Calculations on NaAg3HfS4 (space group P-43m) with MACE-MPA-0 (machine-learned potential) yield a formation energy per atom of -0.76 eV per atom.

Calculations on V3Mo (space group Fm-3m) with LDA yield a bulk modulus B0 of 231 GPa.

With r²SCAN, we obtain for WTi2VC4 (space group Pmm2) a ρ of 7.618 g/cc, an average distance from each atom to its closest neighbor of 2.136 Å, a unit cell dimension a of 2.954 Å, a unit-cell edge length b of 5.440 Å, a unit-cell parameter c of 5.135 Å and an average distance from the Ti site to its 6 nearest neighbors of 2.219 Å.

Calculations on Pt3Cu (space group I4/mmm) with HSE06 (remark: without LO-TO splitting) yield a highest optical phonon frequency at Γ of 204 1/cm.

With r²SCAN, we obtain for Zn3InAlSe3S3 (space group P1) a mean clamped-ion dielectric constant of 5.670 and an orientationally averaged refractive index in the long-wavelength limit of 2.381.

With r²SCAN, we obtain for Cd5S2Se3 (space group R3m) (+1% isotropic strain within the (0001) plane) a calculated Eg^dir of 1.073 eV.

With PBEsol, we obtain for PdRh3Co6 (space group Amm2) a bulk modulus B0 of 241 GPa.

With PBEsol+DMFT, we obtain for CaRh3SiGe (space group P-6m2) a max. long-lived d moment (PM state) of 0.000 μB, a largest instantaneous d-electron local moment of 1.117 μB and a quasi-particle mass in units of the bare band mass of 1.067.

With HSE12+SOC, we obtain for Y2NBi (space group P4/nmm) (+1% isotropic strain within the (110) plane) a calculated E_gap of 0.00 eV.

Calculations on CdO (cadmium oxide) (space group I4/m) with PBEsol yield a mean atomic volume of 19.1 Å³ per atom. As measured, CdO (Fm-3m) has a volume of 12.94 Å³/atom (diffraction).

Calculations on BaWS4 (space group I4_1/a) with PBEsol yield a mean atomic volume of 27.5 Å³ per atom.

With r²SCAN, we obtain for In5Ga2P3Bi4 (space group R3m) a mean atomic volume of 31.1 Å³ per atom.

Calculations on ZrAl3 (zirconium trialuminide) (space group Pm-3m) (pressurized to 12 GPa) with HISS yield a mean atomic volume of 15.5 Å³ per atom. Measurements on ZrAl3 (I4/mmm) at ambient pressure find a volume of 17.26 Å³/atom (diffraction).

Calculations on SnSi5As8 (space group Pm) with r2SCAN+SOC yield a formation energy per atom of 0.10 eV per atom.

Calculations on Nowotny–Juza lithium zinc arsenide with DD-RSH-CAM yield a calculated E_gap of 1.61 eV. Experimentally, it has a band gap of 1.51 eV.

Calculations on Ti3Ru4Al (space group Pmmm) with WC (remark: doubtful: it includes the strain energy of another functional's geometry) yield a formation energy per atom of -0.77 eV per atom.

Calculations on Pd5In (space group R32) with PBEsol yield a DOS within ~0.2 eV of EF of 0.858 states/eV per atom, a G_VRH of 53.20 GPa, a Hill-averaged Young's modulus of 145.5 GPa, a c11 of 269.4 GPa, a c12 of 154.8 GPa and a c13 of 127.6 GPa.

Calculations on CrGa2S4 (space group P-3m1) (+1.5% biaxial strain in the (0001) plane) with PBEsol+DMFT yield a max. long-lived d moment (PM state) of 3.893 μB and a largest instantaneous d-electron local moment of 4.015 μB.

With r²SCAN, we obtain for In4P3Sb (space group R3m) (in the In4As3Sb lattice) (remark: without LO-TO splitting) a highest optical phonon frequency at Γ of 297 1/cm.

Calculations on ScLa2Ga3 (space group P4/mmm) with vdW-DF3-opt1 yield a minimum optical phonon frequency ω_min at the Γ point (imaginary modes negative) of 65.37 1/cm.

Calculations on VPdGa2 (space group P4/mmm) with r2SCAN-L yield a mean atomic volume of 14.3 Å³ per atom.

With OFR2, we obtain for V2RhC (space group P6_3/mmc) a DOS within ~0.2 eV of EF of 0.769 states/eV per atom.

Calculations on AgPbTeF (space group P4/nmm) (pressurized to 3 GPa) with PBEsol yield a mean atomic volume of 20.8 Å³ per atom.

Calculations on TaNbW2 (space group Imm2) with optB86b-vdW yield a formation energy per atom of -0.08 eV per atom.

Calculations on Cd2PbS2Se (space group P1) with PBEsol yield a formation energy per atom of -0.52 eV per atom.

Calculations on AgAuSn8 (space group C222) (+2% biaxial strain in the (100) plane) with vdW-DF-cx (remark: doubtful) yield a DOS within ~0.2 eV of EF of 0.456 states/eV per atom and an elastic strain energy of 5.997 meV per atom.

Calculations on monoclinic bismuth(III) oxide with r2SCAN+D4 yield a calculated Eg^dir of 2.974 eV. In experiments on Bi2O3 (β, tetragonal, P-421c), the band gap is 2.58 eV.

With r2SCAN+D3(BJ), we obtain for CuC4N2H4Cl2 (space group C2/m) (at 6 GPa) a total magnetic moment per atom of 0.08 μB per atom.

With PBEsol, we obtain for Rb2NaTlI4 (space group P2/m) a calculated Eg^dir of 3.280 eV.

Calculations on LaTaSi (space group P4/nmm) with PBEsol (remark: doubtful) yield a DOS within ~0.2 eV of EF of 0.649 states/eV per atom.

Calculations on pyrite-type palladium diselenide (pressurized to 16 GPa) with PBEsol yield a G_VRH of 30.64 GPa, a Hill-averaged Young's modulus of 86.92 GPa, a Poisson's ratio (Hill) of 0.419, a longitudinal acoustic velocity (polycrystalline average) of 5.069 km s⁻¹, an aggregate shear-wave velocity VS of 1.897 km s⁻¹ and a Debye temperature derived from elastic moduli of 248.4 K.

With PBEsol+DMFT, we obtain for NaFePb2O6 (space group R3) a max. long-lived d moment (PM state) of 2.883 μB and a largest instantaneous d-electron local moment of 3.137 μB.